{"compound": "NbSiC₂(112̄0) slab", "space_group": "No. 186", "system": "6.4-Å-thick slab", "method": "PET-MAD-S 1.6 (machine-learned potential)", "surface energy [J/m²]": 1.9}
{"compound": "AgCu₂Sn(100) slab", "space_group": "No. 11", "system": "10.0-Å-thick slab", "method": "PBE", "mean distance to the nearest neighbour [Å]": 2.646, "distance between the film's outermost nuclei [Å]": 8.411, "shortest distance between two atoms [Å]": 2.503}
{"compound": "orthorhombic magnesium germanium nitride(100) slab", "space_group": "No. 33", "system": "13.8-Å-thick slab", "observed": "MgGeN2 (Pna21): band gap 4.28 eV (film, optical transmittance)", "method": "PBE+D3", "calculated band gap [eV]": 1.4}
{"compound": "FeCo₅", "space_group": "No. 8", "system": "cobalt-site ruthenium (site 6 of 10), Ru doping level: 10%", "method": "PBEsol", "remark": "doubtful: the cell may not be fully relaxed", "change in volume per atom [%]": 2.408}
{"compound": "GeSi₂", "space_group": "No. 164", "system": "neutral native germanium interstitial, in-plane biaxial strain of -1.2%, (0001) orientation (pseudocubic {111}), 54-atom simulation cell, Ge-rich growth conditions", "method": "vdW-DF-C09", "remark": "doubtful: it includes the strain energy of another functional's geometry", "formation energy [eV]": 3.9}
{"compound": "hexagonal Na3Bi", "space_group": "P63/mmc", "system": "(0001) surface, 4.8 Å film", "observed": "Na3Bi (6-layer polytype, P63/mmc): band gap 0.07 eV (film, 3 layers, 4.5 K, scanning tunnelling spectroscopy)", "method": "LDA", "calculated smallest direct gap [eV]": 0.279}
{"compound": "Mg₃SSe₂(100) slab", "space_group": "No. 119", "system": "6.2-Å-thick slab", "method": "r2SCAN", "remark": "doubtful: it includes the strain energy of another functional's geometry", "surface energy [J/m²]": 0.6}
{"compound": "Al4SbPAs2", "space_group": "Pm", "system": "neutral P vacancy, 32-atom cell", "method": "vdW-DF-C09", "remark": "doubtful: the moment doesn't fit the electron count, so bands are partly filled on this k-mesh", "net spin moment of the cell [μB]": 0.851, "largest spin moment on one atom [μB]": 0.188}
{"compound": "Sc₄InN₅(110) slab", "space_group": "No. 139", "system": "6.8-Å-thick slab", "method": "PET-OMat-S (machine-learned potential)", "surface energy [J/m²]": 1.0}
{"compound": "zinc telluride(112̄0) slab", "space_group": "No. 181", "system": "7.8-Å-thick slab", "observed": "ZnTe (cubic, F-43m): electron affinity 3.53 eV (298 K)", "method": "PBE", "electron affinity [eV]": 3.7}
{"compound": "MnCo(112̄0) slab", "space_group": "No. 187", "system": "8.5-Å-thick slab", "method": "PBE", "remark": "doubtful", "density of states within about 0.2 eV of the Fermi level [states/eV per atom]": 1.952}
{"compound": "Pt₅AlP", "space_group": "No. 123", "system": "neutral aluminum on the phosphorus site, 28-atom host supercell, chemical potentials taken from the elemental phases", "method": "PET-OMat-S (machine-learned potential)", "formation energy [eV]": -0.6}
{"compound": "TiVO₄(010) slab", "space_group": "No. 65", "system": "6.6-Å-thick slab", "method": "PBE", "electron affinity [eV]": 5.2}
{"compound": "Y₂InCu₃O₆", "space_group": "No. 12", "method": "PBEsol", "volume [Å³ per atom]": 15}
{"compound": "ZrSnO₄", "space_group": "No. 88", "method": "RPBE", "remark": "doubtful: it includes the strain energy of another functional's geometry", "formation energy [eV per atom]": -2.3}
{"compound": "Sr₂SnTiO₆", "space_group": "No. 123", "method": "PBEsol", "density [g/cm³]": 5.759, "mean distance to the nearest neighbour [Å]": 2.130, "lattice constant a [Å]": 5.622, "lattice constant c [Å]": 3.994, "mean distance from Sr to its 12 nearest neighbours [Å]": 2.816}
{"compound": "HfZrS₄", "space_group": "No. 164", "system": "sulfur-site arsenic (next to 3 Hf), +1.5% biaxial strain in the (0001) plane, 1/16 doping", "method": "PBE+D3(BJ)", "remark": "doubtful", "net spin moment of the cell [μB]": 0.307, "largest spin moment on one atom [μB]": 0.061}
{"compound": "GaTe", "system": "neutral Ga-on-Te antisite in a sheet, 36-atom cell", "method": "HSEsol", "remark": "doubtful", "net spin moment of the cell [μB]": 1}
{"compound": "In₂AlAsSb₂", "space_group": "No. 44", "system": "subjected to -4.5% equibiaxial strain parallel to (001), a {001} plane of the underlying tetragonal lattice", "method": "PBE", "lattice constant a [Å]": 4.270, "lattice constant b [Å]": 4.308, "lattice constant c [Å]": 19.91}
{"compound": "TiMoS₄", "space_group": "No. 187", "system": "molybdenum-site vanadium, 1 of 4 replaced", "method": "PBE+D3(BJ)", "density of states within about 0.4 eV of the Fermi level [states/eV per atom]": 0.389}
{"compound": "NbPt₂", "space_group": "No. 71", "observed": "volume 15.60 Å³/atom (diffraction)", "method": "PET-OMAD-S (machine-learned potential)", "volume [Å³ per atom]": 16}
{"compound": "tetragonal WSi2", "space_group": "I4/mmm", "system": "(110) surface, 6.8 Å film", "method": "LDA", "surface energy [J/m²]": 2.6}
{"compound": "V₁₀B₄PbSi", "space_group": "No. 97", "method": "PET-OMAD-S (machine-learned potential)", "transverse speed of sound in a polycrystal [km/s]": 4.372, "elastic Debye temperature [K]": 634.9}
{"compound": "TiNbSi₄(010) slab", "space_group": "No. 38", "system": "7.0-Å-thick slab", "method": "PBE", "remark": "doubtful: it includes the strain energy of another functional's geometry", "surface energy [J/m²]": 1.8}
{"compound": "1T-tantalum diselenide", "space_group": "No. 164", "system": "biaxially strained by -3% in the (0001) plane", "method": "PBE+D3(BJ)", "density of states within about 0.4 eV of the Fermi level [states/eV per atom]": 0.455}
{"compound": "indium monotelluride", "space_group": "No. 160", "observed": "InTe (I4/mcm): density 6.29 g/cm³ (298 K)", "method": "PBE+D3(BJ)", "lattice constant a [Å]": 4.324, "lattice constant c [Å]": 26.07, "density [g/cm³]": 5.721, "mean distance to the nearest neighbour [Å]": 2.825, "mean spacing of the layers [Å]": 8.691}
{"compound": "ScCu₂GaO₄(112̄0) slab", "space_group": "No. 164", "system": "7.7-Å-thick slab", "method": "PBEsol", "ionization energy [eV]": 4.4}
{"compound": "VTa₃Si₄", "space_group": "No. 25", "system": "tantalum-site tungsten (site 2 of 3), W doping level: 8.33%", "method": "LDA", "density of states within about 0.4 eV of the Fermi level [states/eV per atom]": 0.458}
{"compound": "NaAgO(110) slab", "space_group": "No. 139", "system": "6.6-Å-thick slab", "method": "MACE-MPA-0+D3(BJ) (machine-learned potential)", "surface energy [J/m²]": 0.5}
{"compound": "platinum", "system": "substitutional zinc dopant, 1 of 27 replaced", "method": "PET-OMat-S (machine-learned potential)", "substitution energy [eV]": -1.5}
{"compound": "In2GaP2As", "space_group": "Imm2", "system": "(100) surface, 4.2 Å film", "method": "PBE", "ionization energy [eV]": 5.3}
{"compound": "body-centered cubic vanadium", "observed": "volume 13.86 Å³/atom (diffraction)", "method": "PET-OMAD-S (machine-learned potential)", "volume [Å³ per atom]": 13}